{"compound": "Ga2SSe2", "space_group": "Imm2", "method": "PET-OMat-S (machine-learned potential)", "cell volume per atom [Å3/atom]": 25.4}
{"compound": "Na2 O6 Sn1 Te1", "space_group": "No. 148", "method": "HSE", "cell volume per atom [Å3/atom]": 11.5, "expt.": "Na2 O6 Sn1 Te1 (P21/c): volume 11.35 Å³/atom (diffraction)"}
{"compound": "Cd1 Hg2 S4 Zn1", "space_group": "No. 8", "system": "-1% uniaxial strain along [100]", "method": "Stillinger-Weber (force field)", "remark": "without LO-TO splitting", "maximum zone-center phonon frequency (no LO-TO splitting) [1/cm]": 427}
{"compound": "WP", "space_group": "P63/mmc", "system": "started as NiAs type", "method": "r²SCAN", "electron-phonon resistivity at 300 K [μΩ·cm]": 20.1, "expt.": "WP (orthorhombic MnP-type (B31), Pnma): resistivity 40 μΩ cm (single crystal, 295 K, four-probe resistivity)"}
{"compound": "davemaoite (calcium metasilicate)", "space_group": "No. 221", "system": "+4.5% biaxial strain in the (110) plane", "method": "DFT-LDA", "cell volume per atom [Å3/atom]": 9.6, "expt.": "unstrained CaSiO3 (P-1): volume 12.18 Å³/atom (diffraction)"}
{"compound": "I1 Na1 Sr1 Te1", "space_group": "No. 160", "method": "HSE06+BSE", "index of refraction at 589 nm (excitons included)": 2.441}
{"compound": "SnO2", "space_group": "Pbca", "method": "GGA-PBEsol", "remark": "doubtful", "mean clamped-ion dielectric constant": 5.688, "long-wavelength index of refraction (isotropic average)": 2.385, "expt.": "SnO2 (P42/mnm): refractive index 1.997 (at 589 nm); SnO2 (rutile, P42/mnm): electronic permittivity 3.9"}
{"compound": "Au1 Cd1 Ni1 Sr1", "space_group": "No. 160", "method": "GGA-PBEsol", "Debye temperature from elastic constants [K]": 193.8}